DFT results

formula	space group	system	theory	volume [Å³/atom]	experimental value
MnRh2Ga	Fm-3m	+1.5% uniaxial strain along [001]	BEEF-vdW	14	-
ZnCdOS	Cc	-	PBEsol	17	-
MgPb2SnTeS3	Pm	-	r²SCAN+rVV10	26	-
Si3GeTe4I4	P1	biaxially strained by -0.75% in the (010) plane	HSE06+D3(BJ)	33	-
cubic ZnTe	-	ε_[111] = +0.5%, uniaxial	rMS-RPBEl	29	unstrained ZnTe (F-43m): volume = 28.22 Å³/atom (diffraction)
Sr2Sc3InO8	Cm	biaxially strained by +1.5% in the (100) plane	SevenNet-0 (machine-learned potential)	13	-
ScNi4Al	Cmmm	-	PBEsol	13	-
W2GaC	R3m	+2.4% biaxial strain in the (0001) plane	HSE06	13	-
CuIrGeS4	Imma	-	PET-OMat-S (machine-learned potential)	18	-
HfZrGe	P4/nmm	-	r²SCAN	20	-
AuZn3	P63/mmc	-	PBEsol	15	AuZn3 (Pm-3n): volume = 15.43 Å³/atom (diffraction)
LaIr2B2	Fddd	-	optB88-vdW	16	-
ScIr2Ga4	R-3m	-	rVV10	17	-
HfV2Rh9	P-3m1	-	HSE06	14	-
RbKTl2Br3Cl	Pm	-	PBEsol	36	-
BaAg2Se2	I4/mmm	-	LDA	23	-
Sc2PbSnO6	R3	+2% biaxial strain in the (0001) plane	SevenNet-l3i5 (machine-learned potential)	14	-
Cd2Ge2AsP3	C2	-	HSE06	23	-
Pt3Au6ZnHg2	Cmm2	-2% biaxial strain in the (100) plane	HSE06	17	-
NbNi4	I4/m	-	HSE06	12	-
OsPt5	Cmmm	-	PBEsol	15	-
HfZrPtS6	P3m1	biaxially strained by +2.25% in the (0001) plane	HSE06+D3(BJ)	21	-
Zr3N2	R-3m	pressurized to 4.5 GPa	PBEsol	14	-
β-Nb2C	-	-	MS-PBEl	14	-